Calculated properties

Compound & Space group & System & Functional & Remark & Result & experiment \\
\hline
MoReSe4 & P-6m2 & - & r2SCAN & - & spin polarization near E_F 90.19 % & - \\
SrRu2GeO6 & P4/mmm & at 2 GPa & WC & - & spin polarization near E_F -0.31 % & - \\
HfVTe4 & - & two-dimensional (2D) nanosheet & PBE & - & spin polarization near E_F 56.47 %; maximum spin magnetic moment on a single atom 1.431 Bohr magnetons & - \\
TiVO4 & Pc & +3% biaxial strain in the (010) plane, other dimensions held & PBEsol & doubtful: the average over energy may be far from the value at the Fermi level itself, and can even change the other way & spin polarization near E_F 84.57 % & - \\
Mo2CoNi2 & I4mm & - & PBEsol & - & spin polarization near E_F -50.48 %; maximum spin magnetic moment on a single atom 1.222 Bohr magnetons & - \\
NaNi2 & Fd-3m & - & r2SCAN & - & spin polarization near E_F -62.34 % & - \\
tetragonal Ruddlesden–Popper La4Ni3O10 & - & +0.8% biaxial strain in the (001) plane & PBEsol & doubtful & spin polarization near E_F -13.67 %; maximum spin magnetic moment on a single atom 0.245 Bohr magnetons & - \\
MgNd2Cu2 & P4/mbm & - & PBEsol & - & spin polarization near E_F 78.12 %; maximum spin magnetic moment on a single atom 3.157 Bohr magnetons & - \\
VTaO4 & Cmmm & +2.4% uniaxial strain along [001] & r2SCAN & - & spin polarization near E_F 99.37 %; maximum spin magnetic moment on a single atom 1.570 Bohr magnetons & - \\
ErTaO2S2 & R-3m & - & PBEsol & - & spin polarization near E_F -89.39 %; maximum spin magnetic moment on a single atom 2.607 Bohr magnetons & - \\
Mg2VO4 & Fd-3m & spins ferromagnetic & PBE+U & doubtful & spin polarization near E_F 100 % & - \\
Mn2FeNi3 & Pmmm & - & PBEsol & - & spin polarization near E_F -23.05 %; maximum spin magnetic moment on a single atom 3.269 Bohr magnetons & - \\
MnFePt2 & Pmmm & - & PBE & not the ground state & spin polarization near E_F -42.64 %; maximum spin magnetic moment on a single atom 3.671 Bohr magnetons & - \\
LaBiRu2O6 & R32 & at 7.5 GPa & PBEsol & - & spin polarization near E_F -59.90 %; maximum spin magnetic moment on a single atom 0.561 Bohr magnetons & - \\
Fe4GeSi3 & R3 & - & PBE & doubtful & spin polarization near E_F -46.18 % & - \\
BaSrRu2O6 & P4/mmm & -3% biaxial strain in the (001) plane & PBE & doubtful & spin polarization near E_F 9.63 %; maximum spin magnetic moment on a single atom 0.893 Bohr magnetons & - \\
PbFe2HfO6 & R32 & on the lattice of BaFe2HfO6 & PBEsol & doubtful & spin polarization near E_F -62.50 % & - \\
Mo4GaSe8 & F-43m & +1.6% biaxial strain in the (001) plane, other dimensions held & PBEsol & doubtful: the smearing may have much effect on the result & spin polarization near E_F -21.77 %; maximum spin magnetic moment on a single atom 0.176 Bohr magnetons & - \\
MnPtSb & P4_2/mmc & - & SCAN & - & spin polarization near E_F -14.52 %; maximum spin magnetic moment on a single atom 4.218 Bohr magnetons & MnPtSb (F-43m): ordered moment = 4.02 μB (for Mn, the spin part alone, by x-ray magnetic circular dichroism) \\
Fe3C & Pnma & -0.75% biaxial strain in the (100) plane & PBEsol & - & spin polarization near E_F -7.95 %; maximum spin magnetic moment on a single atom 1.788 Bohr magnetons; strain energy per atom 1.444 meV per atom & - \\
MnRh & Pm-3m & - & PBEsol & - & spin polarization near E_F 75.77 %; G_VRH 94.89 GPa; VRH-averaged elastic modulus E 246.8 GPa; second-order elastic constant C11 290.4 GPa; second-order elastic constant C12 164.2 GPa; second-order elastic constant C44 124.7 GPa & - \\
HFeSe2 & Cmcm & - & PBEsol & - & spin polarization near E_F -20.31 %; maximum spin magnetic moment on a single atom 0.544 Bohr magnetons & - \\
post-perovskite CaIrO3 & - & at 12 GPa & r2SCAN & - & spin polarization near E_F -64.04 % & - \\
KLaRu2O6 & P4/mmm & -1.2% uniaxial strain along [001] & PBE & doubtful & spin polarization near E_F 3.03 %; maximum spin magnetic moment on a single atom 0.126 Bohr magnetons & - \\